Simulation summary

We ran LAK on Sn₃Si (space group #156) and found that its density of states within about 0.2 eV of the Fermi energy is 0.036 states/eV per atom.
We ran WC+SOC on fcc Pd and found that its density of states within about 0.2 eV of the Fermi energy is 2.221 states/eV per atom and its mean Fermi velocity ⟨v_F⟩ is 2.840 10⁵ m/s.
When Co3Cu2 (space group P3m1) (-2% biaxial strain in the (0001) plane) is calculated with MEAM (force field), the strain energy E_s is 9.940 meV/atom and the half-trace of the in-plane stress tensor (compression negative) is -7.282 GPa.
We ran PBE on wurtzite ZnSe and found that its lattice constant a is 4.047 Å, its unit-cell parameter c is 6.645 Å, its mass density is 5.086 g/cc and its mean NN distance is 2.481 Å. Experimentally, it has a = 4.01, c = 6.54 Å (wurtzite) and a density of 5.26 g/cm³ (wurtzite, 300 K).
We ran r2SCAN on SrSO₃ (space group #11) and found that its formation enthalpy is -2.37 eV atom⁻¹. When SrSO3 (phase not stated) is measured, the formation enthalpy is -1177 kJ/mol (298 K).
When a nanosheet of C (+4% in-plane uniaxial strain perpendicular to the shortest lattice vector, other dimensions fixed) is calculated with PBEsol, the calculated bandgap is 0.00 eV.
When B32 LiAl is calculated with WC, the volume per atom is 15.8 Å³ per atom.
When Ag₃Cu₂NiPb₂ (space group #38) is calculated with r2SCAN, the density of states within about 0.2 eV of the Fermi energy is 0.366 states/eV per atom.
When W4MoN5 (space group Cm) (at 12 GPa) is calculated with r2SCAN, the volume per atom is 9.9 Å³ per atom.
We ran r2SCAN on LaTaO₄ (space group #65) and found that its volume per atom is 14.8 Å³ per atom. Experiment gives LaTaO4 (Cmc21) a volume of 13.63 Å³/atom (diffraction).
When Y₂HfZrO₇ (space group #8) is calculated with PBEsol, the mass density is 5.290 g/cc, the mean NN distance is 2.013 Å, the lattice constant a is 6.874 Å, the lattice parameter b is 9.383 Å, the unit-cell parameter c is 5.525 Å and the conventional unit cell angle β is 99.70 °.
We ran WC on Ni2InSb (space group Immm) (at 8 GPa) and found that its density of states within about 0.2 eV of the Fermi energy is 0.516 states/eV per atom and its mean Fermi velocity ⟨v_F⟩ is 4.724 10⁵ m/s.
We ran optB88-vdW on TaTi₃Si₃Ge (space group #6) and found that its formation enthalpy is -0.34 eV atom⁻¹.
When Ti₃Nb₃Al₂C₄ (space group #164) is calculated with PW91, the volume per atom is 13.1 Å³ per atom.
When 4H-SiC (+1.6% [11̄00] uniaxial strain) is calculated with PBEsol, the volume per atom is 10.5 Å³ per atom. Experimentally, unstrained SiC (R3m) has a volume of 10.33 Å³/atom (diffraction).
When CdAl₂SnO₆ (space group #187) is calculated with rev-vdW-DF2 (remark: doubtful: it includes the strain energy of another functional's geometry), the formation enthalpy is -1.77 eV atom⁻¹.
We ran PBE+U on Sr₄GdGa₉ (space group #166) and found that its formation enthalpy is -0.37 eV atom⁻¹.
When MnSnTi₂O₆ (space group #146) is calculated with PBEsol, the total magnetic moment per atom is 0.50 Bohr magnetons per atom.
When NiPt (space group #187) (+2.4% [0001] uniaxial strain) is calculated with LDA, the volume per atom is 12.9 Å³ per atom.
When Cu (space group Fm-3m) (at 7.5 GPa) is calculated with PBE+D3(BJ), the density of states within about 0.2 eV of the Fermi energy is 0.287 states/eV per atom and the mean Fermi velocity ⟨v_F⟩ is 11.16 10⁵ m/s.
We ran PBEsol on zinc-blende CdS (space group F-43m) and found that its compression modulus is 62 GPa. In experiments on CdS (greenockite, P63mc), the bulk modulus is 60.7 GPa (single crystal, 298 K, adiabatic, constant electric field).
When Ga₄P₂AsSb (space group #38) (-3% [100] uniaxial strain) is calculated with PBE, the strain energy E_s is 7.587 meV/atom and the uniaxial stress (tension positive) is -3.450 GPa.
When SrLaZnSbO₆ (space group #216) is calculated with PBEsol+U, the calculated lowest direct band-gap energy E_dir is 2.551 eV.
When Ba₂RuSnO₆ (space group #123) ((001)-plane biaxial strain: -1%) is calculated with PBEsol (remark: doubtful), the total magnetic moment per atom is 0.03 Bohr magnetons per atom.